Simulation summary

Task: estimate the MACE-MPA-0+D3(BJ) (machine-learned potential) result for Al₂YLaO₆ (P4/mmm).
Answer: mean atomic volume 10.5 Å³/atom

Task: estimate the DFT-r2SCAN result for the (0 1 0) face of sodium nitrite (NaNO₂) (Imm2) (5.5 Å film).
Answer: computed bandgap 2.99 eV
In experiments on bulk NaNO2 (Imm2), the optical gap is 3.14 eV (single crystal, 298 K, approximate, optical absorption edge).

Q: What does PET-OMAD-S (machine-learned potential) give for InSc₃YN₅ (Imm2)?
A: The Hill-averaged shear modulus GH is 123.7 GPa, the Young's modulus (Voigt–Reuss–Hill average) is 303.4 GPa, the Poisson's ratio (Hill) is 0.226, the speed of sound (longitudinal, polycrystalline) is 7.886 km/s, the polycrystalline shear wave velocity is 4.691 km/s and the Debye characteristic temperature from elastic data is 674.1 K.

Task: estimate the rev-vdW-DF2 result for an isolated sheet of Ni₂P₂S₃Te₃ (Cm) (1 layer).
Answer: formation energy from the elements -0.07 eV/atom

Task: estimate the DFT-PBE result for Ga4Sb3Bi (P-4m2).
Answer: lattice constant a 4.444 Å and c-axis lattice parameter 12.50 Å

Q: What does DFT-r2SCAN give for a Sn atom occupying an In lattice site (Sn_In) (next to 4 Sb) in Ga₄In₂AsSb₅ (Pm) (1 in 4)?
A: The density of states N(E) averaged over approximately EF ± 0.4 eV is 0.128 states/eV per atom.

Q: What does DFT-r2SCAN give for the (100) surface of LaNi2Ge2 (I4/mmm) (4.2 Å film)?
A: The density of states N(E) averaged over approximately EF ± 0.2 eV is 0.800 states/eV per atom.

Task: estimate the HSE06@PBE result for a sheet of Al4Te2SeS (remark: doubtful).
Answer: ionization potential 5.54 eV

Q: What does DFT (LDA) give for a N atom occupying an O lattice site (N_O) (6-fold site) in RuZrSr₂O₆ (I4/m) (16.7% N)?
A: The density of states N(E) averaged over approximately EF ± 0.4 eV is 0.515 states/eV per atom, the spin polarization ratio near the Fermi energy is 3.15 %, the total spin magnetic moment of the cell is 0.954 μB and the maximum site-projected spin moment is 0.551 μB.

Q: What does MS2 give for Sb substituting for Ge (next to 4 Ge) in SnGe3 (R3m) (under +0.5% of biaxial strain in the (0001) plane ({111} on the underlying cubic axes), 1 in 21)?
A: The density of states N(E) averaged over approximately EF ± 0.4 eV is 0.140 states/eV per atom.

Task: estimate the MACE-MPA-0 (machine-learned potential) result for the (0 1 0) WVSi₄ surface (Cmmm) (15.6 Å film).
Answer: specific surface energy 1.88 J m-2

Task: estimate the MACE-MPA-0 (machine-learned potential) result for the (0 1 0) SnCuNiCo surface (P2₁/m) (4.3 Å film).
Answer: specific surface energy 1.06 J m-2

Q: What does r2SCAN0 give for B20 cobalt monogermanide (P2₁3)?
A: The computed bandgap is 0.00 eV.
Experimentally, CoGe (P213) has a band gap of 0 eV (metallic, no gap).

Q: What does DFT-r2SCAN give for the (112̄0) wurtzite indium nitride surface (P6₃mc) (5.4 Å film)?
A: The specific surface energy is 1.57 J m-2.

Task: estimate the MACE-MPA-0 (machine-learned potential) result for N substituting for O (site 2 of 2) in Mg2SiO4 (P-3m1) (1 in 24).
Answer: energy of substitution 4.90 eV

Q: What does r2SCAN+rVV10 give for the (0 1 0) AgW₃ surface (Cmmm) (8.8 Å film)?
A: The density of states N(E) averaged over approximately EF ± 0.2 eV is 0.779 states/eV per atom.

Task: estimate the mBJ result for MgZn3O4 (P3m1).
Answer: computed maximum gap around the Fermi energy 2.977 eV and computed electronic gap between occupied and empty levels 2.977 eV
In experiments on Mg0.25Zn0.75O (alloy, wurtzite, P63mc), the band gap is 3.8 eV (film, 300 K, optical absorption).

Q: What does PET-OMAD-S+D3(BJ) (machine-learned potential) give for an isolated sheet of ZrSSe (P3m1) (1 layer)?
A: The formation energy from the elements is -1.34 eV/atom.

Q: What does DFT-PBEsol give for a P atom occupying a Se lattice site (P_Se) in mercury selenide (HgSe) (R3m) (under -1.2% of biaxial strain in the (111) plane, 1 in 16)?
A: The lattice constant a is 4.294 Å, the c-axis lattice parameter is 10.66 Å, the mean distance between the dopant and its 4 nearest neighbours is 2.444 Å and the ΔV_atom/V_atom is -0.770 %.

Task: estimate the MACE-MPA-0+D3(BJ) (machine-learned potential) result for WMoSe3Te (C2/m).
Answer: formation energy from the elements -0.53 eV/atom

Q: What does DFT-PBEsol give for neutral In on the Ga site (In_Ga) (site 2 of 2) in Ga₂AlInO₆ (P1) (30-atom cell, from the pure elements) (remark: doubtful: it relaxed to a cell whose proportions differ from the given one's by over 8%)?
A: The E_form is 0.86 eV.

Q: What does DFT-PBE give for the (112̄0) Si₂CGe surface (P3m1) (5.2 Å film)?
A: The average nearest-neighbor distance is 1.998 Å, the z_max − z_min of the slab's atomic positions is 4.643 Å and the shortest interatomic distance is 1.796 Å.

Q: What does BLYP give for AlInGaB3N3P3 (P3)?
A: The CBM effective mass is 0.27 m0.

Task: estimate the PBE+D3 result for the (1 0 0) tetragonal cesium superoxide surface (4.5 Å film).
Answer: electron work function 3.51 eV

Q: What does DFT-PBE give for a Zn atom occupying an Au lattice site (Zn_Au) in CrAuO₂ (R3̄m) (14.3% Zn) (remark: doubtful: the moment doesn't fit the electron count, so bands are partly filled on this k-mesh)?
A: The total spin magnetic moment of the cell is 20.15 μB and the maximum site-projected spin moment is 2.805 μB.

Q: What does DFT (LDA) give for an isolated sheet of Al₂SeS (P6₃mc) (2 layers)?
A: The computed Eg^dir is 2.439 eV.

Q: What does DFT (LDA) give for the (0 0 1) face-centered cubic ruthenium surface (15.2 Å film) (remark: doubtful: it includes the strain energy of another functional's geometry)?
A: The specific surface energy is 3.54 J m-2.

Task: estimate the rSCAN result for the (0001) surface of In (P63/mmc) (19.0 Å film).
Answer: density of states N(E) averaged over approximately EF ± 0.2 eV 0.461 states/eV per atom

Q: What does revPBE give for the (100) surface of KLaPdO3 (C2/m) (19.6 Å film)?
A: The computed Eg^dir is 0.689 eV.

Q: What does DFT-r2SCAN give for CoRuAl2 (P4/mmm)?
A: The density of states N(E) averaged over approximately EF ± 0.2 eV is 0.460 states/eV per atom and the mean carrier speed at the Fermi energy is 4.649 10⁵ m/s.

Q: What does DFT-PBEsol give for Ga₂Tl₂SeTe₃ (Pma2)?
A: The formation energy from the elements is -0.37 eV/atom.

Task: estimate the DFT-r2SCAN result for a (101̄0) thin film of tantalum hemicarbide (Ta₂C) (about 8 Å thick, with V for the outermost Ta) (remark: doubtful: differences from other cells or methods may come from unequal k-meshes, smearings or other settings).
Answer: maximum site-projected spin moment 1.294 μB